DFT results

formula; space group; system; functional; remark; result; observed
Co-Ti-Al compound Co2TiAl; P4/mmm; -; GAM; -; "average DOS within approximately ±0.2 eV of the Fermi level 0.422 states/eV per atom; avg. Fermi velocity vF 3.369 10⁵ m/s; electron spin polarization in an energy window around EF 65.49 %; maximum local spin moment 0.743 μB"; Co2TiAl (Fm-3m): ordered moment 0.35 μB (for Co)
Ti6O; P-31m; -; r2SCAN; -; formation energy per atom -0.89 eV atom⁻¹; -
Mg-La-Au-Zn compound MgLaAu2Zn2; P-3m1; -; r2SCAN; -; formation energy per atom -0.61 eV atom⁻¹; -
In2Ga2BSb5; I-4m2; -; MACE-MPA-0 (machine-learned potential); -; incompressibility 49 GPa; -
Ca-Ag-Ga compound CaAg3Ga2; Cmmm; -; PBEsol; -; "minimum optical phonon frequency ω_min at the Γ point (imaginary modes negative) 48.09 cm^-1; dimensionless electron–phonon coupling λel-ph 0.512; electronic mean free path ℓ at 300 K 8.481 nm"; -
Ti4SiC2As; P-6m2; -; PET-OMat-S (machine-learned potential); -; minimum optical phonon frequency ω_min at the Γ point (imaginary modes negative) 119.7 cm^-1; -
BaCaC4N4S4; C2; -; PET-OMAD-S (machine-learned potential); -; formation energy per atom -0.45 eV atom⁻¹; -
ordered PtS0.75Se1.25; P3m1; +3% (0001) biaxial strain; r2SCAN+D3(BJ); -; "average DOS within approximately ±0.4 eV of the Fermi level 0.230 states/eV per atom; strain-induced change in total energy 20.40 meV per atom; average in-plane stress (tensile positive) 5.469 GPa"; -
CaZn2AlSi (calcium zinc aluminum silicide); I-4m2; -; HSE06; -; cell volume per atom 18.6 Å3/atom; -
SnZr3STe7; P3m1; -3.6% biaxial strain in the (0001) plane, other dimensions held; MS-PBEl; -; average DOS within approximately ±0.4 eV of the Fermi level 0.366 states/eV per atom; -
Ti-Pd-Ni-Au compound TiPdNiAu; I-4m2; -; PBEsol; -; "minimum optical phonon frequency ω_min at the Γ point (imaginary modes negative) 151.2 cm^-1; e-ph resistivity at 300 K (I ∥ ab) 11.83 μΩ-cm; c-axis electron-phonon resistivity at 300 K 9.042 μΩ-cm; dimensionless electron–phonon coupling λel-ph 0.153; electronic mean free path ℓ at 300 K 14.01 nm"; -
SrBi2Se6 (strontium bismuth selenide); P-31m; -; PBEsol; -; cell volume per atom 30.6 Å3/atom; -
Sn2Hg2SeTe3; R3m; -; r2SCAN+rVV10+SOC; -; average DOS within approximately ±0.2 eV of the Fermi level 0.371 states/eV per atom; -
Mo-Cu-Fe-Al compound MoCuFeAl; P4mm; -; PBEsol+DMFT; -; "largest lasting magnetic moment of any d shell in the paramagnetic regime 0.246 μB; largest instantaneous d-shell moment m_inst 1.776 μB; m*/m_band 1.247"; -
CaLaAsSe; R3m; -; HSE06; -; calculated bandgap 1.33 eV; -
Ta3CuAl2; Pm; -; r2SCAN; -; formation energy per atom -0.04 eV atom⁻¹; -
CsScSeTe; R3m; -; r2SCAN; without LO-TO splitting; highest optical phonon frequency at Γ 255 cm^-1; -
In4SiGeS2Te4; Amm2; at a pressure of 1.5 GPa; LDA; -; average DOS within approximately ±0.4 eV of the Fermi level 0.391 states/eV per atom; -
CdB2GeO6; R-3; -; PBEsol; -; cell volume per atom 9.7 Å3/atom; -
V-Ag-Zn compound V2Ag3Zn; P4/mmm; -; r2SCAN; "not the ground state; doubtful"; "mass per unit volume 8.893 g/cm^3; mean nearest-neighbour distance 2.727 angstrom; lattice parameter along the a axis 2.727 angstrom; lattice parameter c 12.33 angstrom; mean distance between the silver site and the 12 closest atoms 2.787 angstrom"; -
ordered Ge0.7Sn0.3; Imm2; -; r2SCAN; -; average DOS within approximately ±0.2 eV of the Fermi level 0.036 states/eV per atom; -
In2SnF4 (indium tin fluoride); I4/mmm; -; LDA; -; calculated minimum direct energy gap 1.732 eV; -
TaTi3Sb2P2; P3m1; -; LDA; -; average DOS within approximately ±0.2 eV of the Fermi level 0.416 states/eV per atom; -
ScRuCo2C (scandium ruthenium cobalt carbide); P4/mmm; +2% (001) biaxial strain; PBEsol+SOC; -; "average DOS within approximately ±0.2 eV of the Fermi level 0.443 states/eV per atom; maximum local spin moment 0.569 μB; largest single-atom μ_orb (magnitude) 0.007 μB"; -
GaAlAsSb; Pmm2; -1.5% biaxial strain in the (001) plane, other dimensions held; WC; doubtful: the gap is so narrow that the bands may be crossed or inverted; calculated minimum direct energy gap 0.321 eV; -
Tl3NbO4 (thallium niobium oxide); Imm2; -; HSE06; -; calculated minimum direct energy gap 3.815 eV; -
Na2SbO3F; I4mm; -; PBEsol; -; formation energy per atom -1.80 eV atom⁻¹; -
IrNiCu; I4mm; at 2.5 GPa; r2SCAN; -; ΔV/V0 -1.044 %; -
RbK4CuO2Te; P4/mmm; on the lattice of RbK4CuO2Se; PBEsol+D3(BJ); -; calculated minimum direct energy gap 1.238 eV; -
rhombohedral perovskite LaAlO3; -; [1-100], [11-20] shear strain component = +2.25%; r2SCAN0; -; calculated minimum direct energy gap 6.246 eV; unstrained LaAlO3 (perovskite, R-3c): band gap 5.6 eV
MgSnPAs; Cc; -; PBEsol; doubtful; total (electronic + ionic) dielectric constant 13.2; -
Cs2KH6N3; Cm; -; HISS+SOC; doubtful; direction-averaged hole mass mh (harmonic mean) 3.877 m₀; -